Computed values

Q: What does WC give for Ag$_{3}$VO$_{4}$ (silver orthovanadate) [P-43m, #215]?
A: The cell volume per atom is 14.8 Å^3/atom.
Measurements on Ag3VO4 (C2/c) find a volume of 14.58 Å³/atom (100 K, diffraction).

Task: estimate the TPSS result for Sn$_{4}$Pt$_{2}$Mg$_{3}$ [C2/m, #12] (remark: doubtful: it includes the strain energy of another functional's geometry).
Answer: formation energy per atom -0.37 eV/atom

Q: What does r²SCAN give for HgMn$_{4}$O$_{5}$ [I4/m, #87] (collinear AFM, moments changing sign from one (001) plane to the next)?
A: The cell volume per atom is 11.8 Å^3/atom.

Q: What does LDA give for AlSrB$_{2}$O$_{6}$ [R-3, #148]?
A: The density of states N(E) averaged over approximately E$_{F}$ ± 0.2 eV is 0.896 states/eV per atom.

Q: What does LDA give for ordered CaS$_{0.8}$Se$_{0.2}$ [C2/m, #12] (remark: doubtful: it includes the strain energy of another functional's geometry)?
A: The formation energy per atom is -2.40 eV/atom.

Task: estimate the PET-OMAD-S (machine-learned potential) result for PbZn$_{7}$Se$_{7}$Te [P3m1, #156].
Answer: cell volume per atom 24.6 Å^3/atom

Q: What does HSEsol+SOC give for GaLu$_{2}$Si$_{2}$ [Immm, #71]?
A: The computed VBM–CBM gap is 0.00 eV.

Task: estimate the TASK result for C$_{8}$O$_{4}$S$_{2}$ [Pca2$_{1}$, #29].
Answer: hole effective mass m$_{h}$* harmonically averaged over directions 2.676 m_e